{"formula": "FrGeCl3", "sg": "R3m", "xc": "r2SCAN+rVV10", "mass of the electrons' large polaron [mₑ]": 1.207, "mass of the holes' large polaron [mₑ]": 0.388, "Fröhlich coupling α of the electrons": 3.14, "binding of the electrons' large polaron [meV]": 78.3, "Fröhlich coupling α of the holes": 2.04, "binding of the holes' large polaron [meV]": 49.9}
{"formula": "Hf(BO3)F", "sg": "Pmma, orthorhombic", "xc": "HSE06", "remark": "without LO-TO splitting", "highest zone-center phonon frequency [cm-1]": 1457}
{"formula": "vacancy-ordered double perovskite K2PdBr6", "xc": "r²SCAN", "net magnetic moment [μB/atom]": 0.00}
{"formula": "YScCF2", "sg": "P3m1, trigonal", "xc": "HSE06", "calculated band gap [eV]": 1.98}
{"formula": "Cd2P3I", "sg": "C2/c", "xc": "r2SCAN+rVV10", "density [g/cm³]": 5.17, "energy above competing phases [meV/atom]": -15, "cohesive energy [eV/atom]": 2.78}
{"formula": "K12Ti2SiS12", "sg": "P-421c, tetragonal", "case": "gap: HSE06, wavelength: 589, thickness: 500", "xc": "r2SCAN with independent particles and HSE06's gap, where absorption reaches 1 per μm", "photon energy at which absorption reaches 1 per μm [eV]": 3.79}
{"formula": "spinel-type BeP2N4", "case": "temperature: 300, bands: hse06, carriers: electrons, doping: 19", "xc": "strained cells' levels (r2SCAN, without spin-orbit coupling)", "electrons' deformation potential [eV]": 6.7}
{"formula": "MgPtTeO6", "sg": "P312, trigonal", "case": "temperature: 300, grain: 20", "xc": "Boltzmann equation in PET-MAD (on a structure that the potential relaxed and DFT didn't)", "mean lattice thermal conductivity at 300 K by the Boltzmann equation in a learned potential [W/(m K)]": 14.50, "lattice thermal conductivity in its best direction at 300 K by the Boltzmann equation in a learned potential [W/(m K)]": 19.10, "lattice thermal conductivity in its worst direction at 300 K by the Boltzmann equation in a learned potential [W/(m K)]": 5.40, "ratio of the best direction's lattice thermal conductivity to the worst's at 300 K by the Boltzmann equation in a learned potential": 3.52, "mean lattice thermal conductivity with one isotope of each element at 300 K by the Boltzmann equation in a learned potential [W/(m K)]": 14.80, "mean width of the phonons, as a share of their frequency, at 300 K by the Boltzmann equation in a learned potential [%]": 1.1}
{"formula": "Th2Co2Sn", "sg": "Immm", "xc": "r²SCAN", "formation energy [eV/atom]": -0.32}
{"formula": "NH4GeF3", "sg": "R3m, rhombohedral", "xc": "r²SCAN", "calculated band gap [eV]": 5.33}
{"formula": "NiCuZn", "sg": "I4mm, tetragonal", "xc": "PBEsol", "volume [Å³/atom]": 11.5}
{"formula": "SrMgAsH", "sg": "P3m1, trigonal", "xc": "r²SCAN", "density [g/cm³]": 3.83, "energy above competing phases [meV/atom]": 25, "cohesive energy [eV/atom]": 3.13}
{"formula": "V4AlGeC2", "sg": "P-6m2", "xc": "PBEsol", "logarithmic mean energy of the phonons that couple [meV]": 31.5, "product of λ and the phonons' mean square energy [meV²]": 376}
{"formula": "Cr2Se3", "sg": "R-3c, rhombohedral", "xc": "r2SCAN+rVV10", "largest atomic moment [μB]": 2.93, "magnetisation [T]": 0.71, "lead of parallel spins over the best other order [meV per magnetic atom]": 37, "expt.": "Cr2Se3 (R-3): ordered moment 2.6 μB (for Cr, 6.5 K, quoted from the magnetic structure study of Adachi et al.)"}
{"formula": "joséite-B (Bi4Te2S)", "xc": "vdW-DF-cx", "density [g/cm³]": 8.39, "energy above competing phases [meV/atom]": 12, "states at Fermi level [per eV per atom]": 0.02, "expt.": "density 8.3 g/cm³ (joseite B, natural mineral)"}
{"formula": "Sr2CaPd2", "sg": "R-3, rhombohedral", "xc": "r2SCAN, from the optical spectrum", "plasma energy of the free electrons [eV]": 2.30}
{"formula": "YPd2Si2", "sg": "I4/mmm, tetragonal", "xc": "r²SCAN", "phonon-limited resistivity at 300 K [μΩ cm]": 14.3}
{"formula": "Ga2Al4O9", "sg": "C2/c", "xc": "HSE06", "calculated least direct gap [eV]": 6.37}
{"formula": "BaAg2CuTe3", "sg": "P4/nmm, tetragonal", "xc": "r2SCAN, from the Fermi surface", "mean plasma frequency [eV]": 3.60}
{"formula": "V2O5", "sg": "C2", "xc": "r2SCAN, of the electrons alone, at long wavelengths", "refractive index": 2.618, "birefringence": 0.036, "expt.": "V2O5 (Pmmn): refractive index 2.42"}
{"formula": "CaRhGeSi", "sg": "Cmcm, orthorhombic", "xc": "r²SCAN", "volume [Å³/atom]": 19.0}
{"formula": "MgGeI4", "sg": "P2/m", "xc": "r2SCAN+rVV10", "formation energy [eV/atom]": -0.76}
{"formula": "YScBrCl2", "sg": "C2/m", "xc": "r2SCAN+rVV10", "net magnetic moment [μB/atom]": 0.00}
{"formula": "tetragonal Nb4N3", "xc": "r²SCAN", "plasma energy in r2SCAN [eV]": 5.51, "resistivity at 300 K of a square wire 8 nm wide in r2SCAN [μΩ cm]": 45.8, "phonon-limited resistivity at 77 K by Ziman's formula in r2SCAN [μΩ cm]": 5.26, "rise of the phonon-limited resistivity with temperature at 300 K in r2SCAN [% per K]": 0.38, "Drude lifetime of the electrons at 300 K in r2SCAN [fs]": 4.5, "ratio of the highest to the lowest resistivity by direction": 1.30}
{"formula": "Al3BS6", "sg": "C2, monoclinic", "xc": "r²SCAN", "calculated band gap [eV]": 2.69}
{"formula": "RbBiHgSe3", "sg": "Cmcm, orthorhombic", "xc": "r2SCAN+rVV10", "net magnetic moment [μB/atom]": 0.00}
{"formula": "PtSiS", "sg": "P213, cubic", "xc": "r²SCAN", "calculated least direct gap [eV]": 1.83}
{"formula": "Pd2AgCd", "sg": "I4/mmm, tetragonal", "xc": "PBEsol with the coupling to phonons", "Sommerfeld coefficient γ [mJ/(mol K²)]": 2.71}
{"formula": "Ag2BaS2", "sg": "P-3m1, trigonal", "xc": "r2SCAN+rVV10", "calculated least direct gap [eV]": 1.35}
{"formula": "Rb2LiRhH6", "sg": "P-3m1, trigonal", "xc": "the Bethe-Salpeter equation (on r2SCAN's bands)", "total oscillator strength of the first bright exciton [per nm³]": 0.87, "height of the lowest singlet exciton above the lowest triplet [meV]": 295.6, "best-polarised oscillator strength of the first bright exciton [per nm³]": 1.3, "binding energy of the lowest singlet exciton by the Bethe-Salpeter equation [eV]": 2.164, "height of the first bright exciton above the lowest singlet [meV]": 1334}
{"formula": "ZrTi2S6", "sg": "C2/m", "xc": "r2SCAN+rVV10", "exfoliation energy [meV/Å²]": 19.9}
{"formula": "NaReN2", "sg": "R3m", "case": "temperature: 300", "xc": "Boltzmann equation in PET-MAD (on a structure that the potential relaxed and DFT didn't)", "free path beyond which half of the heat is carried at 300 K by the Boltzmann equation in a learned potential [nm]": 96.0}